Simulation summary

Compound	Space group	System	Method	Remark	Result	experiment
MgZn5STe5	P3m1	-	GGA-PBEsol	-	formation energy -0.48 eV atom⁻¹	-
strontium nitride iodide	R-3m	-	optB88-vdW	-	calculated minimum direct energy gap 2.070 eV	-
vanadium(IV) sulfide	-	nanosheet, +2% in-plane biaxial strain	SevenNet-l3i5+D3(BJ) (machine-learned potential)	without LO-TO splitting	maximum zone-center phonon frequency (no LO-TO splitting) 461 1/cm	-
In4Ga2NAs5	C2	-	PET-OMat-S (machine-learned potential)	without LO-TO splitting	maximum zone-center phonon frequency (no LO-TO splitting) 430 1/cm	-
KSrCO3F	P-6m2	(11-20) plane strained biaxially by +2%	GGA-PBE	-	a-axis lattice constant 5.391 Å; length of lattice vector c 4.862 Å; ρ_calc 2.839 g/cm³; mean NN distance 1.868 Å; smallest first-neighbour distance of carbon 1.302 Å; maximum distance from C to its first-shell neighbors 1.307 Å	unstrained KSrCO3F (P-6m2): a = 5.26, c = 4.696 Å
tungsten molybdenum sulfide (W2MoS9)	Cmmm	pressurized to 3 GPa	GFN1-xTB (tight binding)	-	V/N 26.5 A^3/atom	-
vanadium niobium oxide (VNbO4)	P-4m2	-	GGA-PBEsol	-	ρ_calc 5.865 g/cm³; mean NN distance 1.960 Å; a-axis lattice constant 3.418 Å; length of lattice vector c 5.037 Å; average distance from the V site to its 4 nearest neighbors 1.968 Å	-
Sc3BSn	Pm-3m	-	GGA-PBEsol	-	a-axis lattice constant 4.600 Å; ρ_calc 4.510 g/cm³; mean NN distance 2.491 Å; smallest first-neighbour distance of boron 2.300 Å; maximum distance from B to its first-shell neighbors 2.300 Å	a = 4.571 Å (antiperovskite)
cobalt tin nitride (CoSnN2)	P3m1	-	PET-OMat-S (machine-learned potential)	-	bulk modulus B 113 GPa	-
common salt	-	-	GGA-PBEsol	-	calculated minimum direct energy gap 5.011 eV	band gap = 9.1 eV
sodium lithium nickel oxide (Na2LiNi3O6)	P-1	-4.5% biaxial strain parallel to (010), zero out-of-plane strain	GGA-PBEsol	-	D(E) averaged from about 0.4 eV below to about 0.4 eV above EF 0.356 states/eV per atom; spin polarization near the Fermi level 78.78 %; largest single-site spin moment (m_max) 0.744 Bohr magnetons; total energy per atom referenced to zero strain 40.23 meV per atom; average in-plane stress (tensile positive) -17.15 GPa	-
ordered LiTa0.5Nb0.5O3	P4/mmm	-	DFT-LDA	-	formation energy -2.77 eV atom⁻¹	-
In2GaAlO6	P-6m2	-	HSEsol	-	calculated band gap 3.42 eV	-
hafnium germanate	I-4m2	-	GGA-PBE	doubtful: it includes the strain energy of another functional's geometry	formation energy -2.41 eV atom⁻¹	-
caesium aluminate	Fd-3m	+2% biaxial strain parallel to (001), zero out-of-plane strain	HSE06@PBE	-	calculated band gap 5.87 eV	-
ordered Ba0.5Ca0.5SnO3	P4mm	-	SCAN	doubtful: it includes the strain energy of another functional's geometry	formation energy -2.41 eV atom⁻¹	-
Mo2S3Se	Cm	-	r2SCAN+rVV10	doubtful: it includes the strain energy of another functional's geometry	formation energy -0.97 eV atom⁻¹	-
Mg3Cd3SeTe5	P3m1	-	HSE06@PBE	-	calculated minimum direct energy gap 1.845 eV	-
carbon	R-3m	(0001) plane strained biaxially by +0.8%	rev-vdW-DF2	-	minimum optical phonon frequency ω_min at the Γ point (imaginary modes negative) 17.12 1/cm	-
cubic perovskite CsCdF3	Pm-3m	+2% biaxial strain in the (001) plane	r²SCAN	-	calculated minimum direct energy gap 5.038 eV	-
MgCdSn2O6	R3	-	MACE-MPA-0 (machine-learned potential)	-	C44 42.40 GPa; ν (Hill average) 0.316; vL (polycrystal) 5.794 km s⁻¹; transverse sound velocity vt of the polycrystalline aggregate 3.008 km s⁻¹; elastic Debye temperature θD 431.8 K	-
Ge4N4OS	Cm	-	vdW-DF-cx	-	directional harmonic mean hole mass ⟨1/mh*⟩⁻¹ 2.101 m_e	-
lead cadmium telluride (PbCdTe2)	P3m1	-	DFT-LDA	-	V/N 37.7 A^3/atom	-
GeSb2S4	R-3m	(0001) plane strained biaxially by +1%	r2SCAN+rVV10	-	a-axis lattice constant 3.486 Å; length of lattice vector c 45.62 Å; ρ_calc 4.612 g/cm³; mean NN distance 2.532 Å; smallest first-neighbour distance of germanium 2.432 Å; maximum distance from Ge to its first-shell neighbors 2.432 Å	-